Simulation summary

Q: What does DFT-PBEsol give for the (100) surface of CaLaAlO4 [I4mm] (9.3 Å film)?
A: The theoretical Eg is 2.73 eV.

In experiments on Ag2GeS3 (Cmc21), the band gap is 2.04 eV (powder, UV-vis diffuse reflectance).
Task: estimate the HSE06@PBE result for Ag2GeS3 [Cmc21].
Answer: theoretical Eg 1.57 eV

In the lab, BN (P-6m2) shows an optical gap of 5.83 eV (film, 1 layer, UV-vis absorption).
Q: What does non-SCC DFTB+LJ (tight binding) give for an atomically thin sheet of BN [P-6m2] (3 layers)?
A: The theoretical Eg is 3.94 eV.

In experiments on CdI2 (P63mc), the band gap is 3.47 eV (an indirect gap, at an unstated temperature, from the absorption edge).
Q: What does DFT (LDA) give for 4H-CdI2 [P63mc]?
A: The theoretical Eg is 1.97 eV.

Task: estimate the PBEsol+U+D3 result for AgCu3O2 [Cmce].
Answer: theoretical Eg 0.56 eV

In the lab, GaF3 (R-3c) shows a band gap of 9.8 eV.
Q: What does DFT-PBEsol give for rhombohedral GaF3?
A: The theoretical Eg is 4.62 eV.

Task: estimate the PBE+D3(BJ) result for In2NAs [P3m1].
Answer: theoretical Eg 0.00 eV

When LiGaO2 (Pna21) is measured, the band gap is 5.2 eV.
Task: estimate the PBE+D3(BJ) result for LiGaO2 [P4/mmm].
Answer: theoretical Eg 0.81 eV

When MoS1.5Se0.5 (alloy, P63/mmc) is measured, the optical gap is 1.79 eV (1 layer, photoluminescence).
Q: What does HSE06@PBE give for ordered MoS1.5Se0.5 [Pm]?
A: The theoretical Eg is 1.24 eV.

In the lab, bulk Al2Cu (Al2Cu type, I4/mcm) shows a band gap of 0 eV (a metal, no gap).
Q: What does DFT-PBE give for the (100) surface of theta-Al2Cu [I4/mcm] (9.1 Å film)?
A: The theoretical Eg is 0.00 eV.

Q: What does BLYP give for MgCdSSe (11-20) [P3m1] (6.3 Å film)?
A: The theoretical Eg is 2.62 eV.

Task: estimate the GW (G₀W₀@PBE) result for InGaAl2O6 [R3].
Answer: theoretical Eg 4.99 eV

Q: What does PBE0 give for InScO3 [C2/m]?
A: The theoretical Eg is 5.31 eV.

Task: estimate the HSE06@PBE result for Li4Zn4Sb3P [P-43m].
Answer: theoretical Eg 1.06 eV

Task: estimate the DFT-HSE06 result for ordered PbTe0.5S0.5 [R-3m].
Answer: theoretical Eg 1.05 eV

Task: estimate the DFT-PBEsol result for the (110) surface of MgPb [P4/mmm] (13.1 Å film).
Answer: theoretical Eg 0.00 eV

Task: estimate the HSE06@PBE result for Au3AsS3 [R3c].
Answer: theoretical Eg 1.92 eV

When bulk Si3N4 (amorphous) is measured, the band gap is 5.0 eV (approximate value).
Q: What does HSEsol give for beta-Si3N4 (0001) (7.3 Å film)?
A: The theoretical Eg is 3.15 eV.

When GeSe (Pnma) is measured, the band gap is 1.26 eV (nanostructure, 4 layers, diffuse reflectance).
Q: What does HSE06@PBE give for an atomically thin sheet of orthorhombic GeSe (1 layer)?
A: The theoretical Eg is 1.63 eV.

Task: estimate the DFT-r2SCAN result for SnGe2N4 (010) [P21/m] (6.4 Å film).
Answer: theoretical Eg 0.94 eV

Experimentally, bulk ZrN (NaCl type, Fm-3m) has a band gap of 0 eV (a metal, no gap).
Task: estimate the PBE+rVV10L result for the (001) surface of rock-salt ZrN [Fm-3m] (11.4 Å film).
Answer: theoretical Eg 0.00 eV

Task: estimate the DFT-PBEsol result for Ir2PdNi3Si3 [Amm2].
Answer: theoretical Eg 0.00 eV

When PbSb2O6 (P-31m) is measured, the optical gap is 3.54 eV (taking the edge as indirect, at an unstated temperature, by diffuse reflectance, on a powder).
Q: What does DFT-HSE06 give for PbSb2O6 [P-31m]?
A: The theoretical Eg is 3.14 eV.

Q: What does DFT-PBE give for Mo2CoS4 (100) [C2/m] (16.9 Å film)?
A: The theoretical Eg is 0.00 eV.